Computed values

| crystal | symmetry | system | experiment | functional | remark | volume [Å³ per atom] |
|---|---|---|---|---|---|---|
| O4 Ti1 Zr1 | No. 109 | - | - | PBEsol+U | - | 11.6 |
| Ag3 Al2 La1 | No. 191 | - | volume 20.21 Å³/atom (diffraction) | MS-PBEl | - | 20.2 |
| Mg1 Se7 Te1 Zn7 | No. 156 | - | - | PET-OMAD-S (machine-learned potential) | - | 23.5 |
| Hf2CrMn | Fm-3m | -1% uniaxial strain along [111] | - | PBEsol | - | 15.8 |
| C4 Cl3 Co1 Ge1 O4 | No. 146 | - | - | PET-OMAD-S+D3(BJ) (machine-learned potential) | - | 18.8 |
| Al1 Ni5 Re1 | No. 123 | - | - | r2SCAN | - | 12.4 |
| Ge2 S1 Se2 Sn1 | No. 5 | C2 ordering, 56% unlike pairs | - | r2SCAN | - | 24.3 |
| Mo1 Ru6 | No. 12 | -1.6% isotropic strain within the (001) plane | - | SevenNet-l3i5 (machine-learned potential) | - | 14.0 |
| LaCo2B2 | I4/mmm | - | - | PBEsol | - | 12.9 |
| Cd1 Ga2 O4 | No. 160 | - | - | r2SCAN | - | 11.4 |
| Br4 K1 Sb1 | No. 12 | - | - | r2SCAN+D3(BJ) | - | 34.7 |
| alpha-Sr2VO4 | I4/mmm | - | volume 13.22 Å³/atom (diffraction) | PET-OMat-S (machine-learned potential) | - | 13.9 |
| VCrMnGe | F-43m | -3.6% uniaxial strain along [110] | - | r2SCAN | doubtful | 12.2 |
| As4 Hf1 Pt4 Zr2 | No. 6 | - | - | LDA | - | 17.4 |
| Au1 B4 Hf1 | No. 191 | - | - | HSE06 | - | 10.3 |
| In3Ga5P7Sb | Pm | - | - | r2SCAN | - | 23.3 |
| Au2 Cu1 In1 | No. 59 | - | - | r2SCAN | - | 17.1 |
| Pt1 S4 Sn1 | No. 156 | -2% isotropic strain within the (0001) plane | - | r2SCAN+rVV10 | - | 20.8 |
| Ga7 In1 Se6 Te2 | No. 156 | +2.4% isotropic strain within the (0001) plane | - | PET-OMat-S+D3(BJ) (machine-learned potential) | - | 27.3 |
| Cu3 Mo1 Ti4 | No. 123 | uniaxial strain ∥ [100]: -0.8% | - | EAM (force field) | - | 15.2 |
| Ge2 Hf1 O8 Si1 | No. 65 | - | - | PBEsol | - | 9.7 |
| Ge1 In2 S1 Te2 | No. 156 | - | - | optPBE-vdW | - | 28.5 |
| C1 P2 Si1 | No. 31 | - | - | PBEsol | - | 14.3 |
| Sr4MgO5 | I4/mmm | - | - | PBEsol | - | 15.7 |